HSEsol predicts that delta-CsPbI3 [Pnma, #62] has a volume of 44 Å³ per atom. Experimentally, it has a volume of 44.39 Å³/atom (293 K, diffraction).